Compound  Symmetry  Method  Remark  Theoretical Eg [eV]  experimental value
Cs2SiSb2  Ibam  HSE  -  1.20  -
Cs2SnVBr6  Fm-3m  r2SCAN+U+rVV10  -  2.49  -
InGeSbO6  P42nm  HSE  -  2.74  -
BaYZn3GaO7  P63mc, No. 186  r2SCAN+rVV10  -  2.83  -
Cs2HgPdI6  I4/mmm  HSE  -  1.56  -
KOsInH6  F-43m  r²SCAN  -  1.97  -
Li2Tl2Sn7Se9  Imm2, No. 44  r2SCAN+rVV10  -  0.07  -
LiTlCdO3  Imm2  HSE  -  1.04  -
Na3LuI6  C2, No. 5  HSE  -  4.54  -
Be7Al2S10  C2, No. 5  GW (G0W0 from r2SCAN)  -  3.85  -
CsHoZnTe3  Cmcm, No. 63  r²SCAN  4f levels left out  1.77  band gap 2.12 eV (approximate value)
MgTlSb  Pnma  HSE  -  0.60  -
α-LaS2  P21/c, No. 14  DD-r2SCANH with spin-orbit coupling  -  1.58  -
LuAgSe2  R-3m, No. 166  r²SCAN  -  2.03  -
Na2CuTaS4  I-42m  HSE  -  2.69  -
Rb2Cu2TiS4  P42/mcm, No. 132  HSE  -  2.63  band gap 2.19 eV (optical absorption)
orthorhombic PbO  -  G0W0 with spin-orbit coupling  -  3.02  band gap 2.8 eV (massicot)
NaZnP  P4/nmm, No. 129  DD-RSH-CAM with spin-orbit coupling  -  2.20  -
KLaPdO3  C2/m, No. 12  HSE  -  2.17  -
CaNH  Pnma  r²SCAN  -  2.42  -
Rb2P3  Fmmm  HSE  -  1.37  -
CsK4LiSb2  P63/mmc, No. 194  HSE  -  1.20  -
ZrV2O7  R-3m, No. 166  HSE  -  4.03  ZrV2O7 (Pa-3): optical gap 2.05 eV (ceramic, 298 K, UV-vis absorption)
Pd2TeCl2  Ibam, No. 72  HSE  -  1.19  -